Crystal, Space group, System, Method, Remark, Result, experiment
YAgSSe, No. 4, -, DFT (r2SCAN), -, mean Se–neighbor distance (5 nearest neighbors) 2.802 Å, -
Ba2Zn3In2 intermetallic, No. 12, "neutral Zn self-interstitial (Zn_i), supercell size: 28 atoms, reference: pure elements", SevenNet-0 (machine-learned potential), doubtful, defect formation enthalpy ΔHf 0.1 eV, -
Sc4AgCu2Zn intermetallic, No. 166, -, DFT (r2SCAN), -, unit cell dimension a 4.676 Å; unit-cell parameter c 22.97 Å, -
CuAu-type NiPt, -, "W-for-Ni substitution (W_Ni), site fraction 1/16", r2SCAN+rVV10, -, density of states within about 0.4 eV of the Fermi energy 0.998 states/eV per atom; degree of spin polarisation around EF -57.93 %; total magnetic moment per cell 17.74 μ_B; maximum spin magnetic moment on a single atom 1.009 μ_B, -
Au3SbBi2, No. 63, "(100) surface, 13.6 Å thick layer", hybrid DFT (HSE06), doubtful: it includes the strain energy of another functional's geometry, surface formation energy 0.5 J m-2, -
LiTaRuSi (lithium tantalum ruthenium silicide), No. 216, "neutral vacant Si site (Vac_Si), 32-atom host supercell", hybrid DFT (HSE06), -, theoretical energy separation between the highest filled and lowest empty states 0.000 eV, -
In5N2As2Sb, Cm, "(010) surface, 6.0 Å film", DFT (r2SCAN), -, theoretical band gap 0.9 eV, -
anti-CdI2-type Ta2C, -, "Bi-for-Ta substitution (Bi_Ta), site fraction 1/18", DFT (r2SCAN), -, substitution energy E_sub 5.7 eV, -
InSiTe3, C2/m, "sheet, 2 layers", HISS, -, theoretical lowest direct bandgap 1.548 eV, -
In6GaBi2 intermetallic, No. 12, "(100) surface, 9.2 Å thick layer", DFT (LDA), -, work function 4.2 eV, -
Pb4AsI5, No. 2, "neutral vacant Pb site (Vac_Pb) (next to 1 As and 5 I), supercell size: 30 atoms, reference: pure elements", DFT-PBEsol, doubtful, defect formation enthalpy ΔHf 2.0 eV, -
Sr3Zn3SiGe2, No. 155, -, optPBE-vdW, -, formation energy from the elements -0.5 eV atom⁻¹, -
Ba2AuO4 (barium gold oxide), No. 139, "(001) surface, 19.3 Å thick layer", DFT (r2SCAN), -, surface formation energy 0.6 J m-2, -
ScPt2Zn intermetallic, No. 119, "(100) surface, 5.7 Å thick layer", hybrid DFT (HSE06), -, density of states within about 0.2 eV of the Fermi energy 0.453 states/eV per atom, -
BaSiO3, No. 166, -, SevenNet-0 (machine-learned potential), -, elastic stiffness c44 56.02 GPa; Hill-averaged Poisson ratio 0.264; longitudinal wave velocity of the polycrystalline aggregate 6.109 km s⁻¹; transverse wave speed cT in a polycrystalline solid 3.460 km s⁻¹; θD from the mean sound velocity 496.8 K, -
FrCu3S2 (francium copper sulfide), No. 164, "neutral Cu self-interstitial (Cu_i), 36-atom host supercell", DFT (r2SCAN), -, maximum atomic displacement in the host lattice 0.392 Å, -
Ca2MgV2O8, R-3m, -, DFT (r2SCAN), -, volume per atom 13 Å³ per atom, -
KClF2, No. 166, "(11-20) surface, 8.6 Å thick layer", HSEsol, -, E_vac − E_VBM 7.6 eV, -
β-Li3TaO4, -, -, evGW@r2SCAN, -, theoretical largest energy gap near the Fermi level 7.585 eV; theoretical energy separation between the highest filled and lowest empty states 7.585 eV, smallest direct gap 4.85 eV (diffuse reflectance)
Y2Ge2Bi, P4/mbm, "neutral Y-on-Bi antisite, 30-atom cell", HSEsol, -, density of states within about 0.4 eV of the Fermi energy 0.417 states/eV per atom, -
Ti4V2C3N3, No. 156, -, hybrid DFT (HSE06), -, incompressibility 311 GPa, -
La4SbN2, No. 11, "neutral vacant La site (Vac_La) (16-fold site), 28-atom host supercell", TM, -, density of states within about 0.4 eV of the Fermi energy 0.596 states/eV per atom, -
Rh5GaS8, F222, "neutral H interstitial, 28-atom cell", DFT-PBEsol, -, density of states within about 0.4 eV of the Fermi energy 0.445 states/eV per atom, -
Ti2BN, No. 63, -, N12, -, theoretical band gap 0.0 eV, -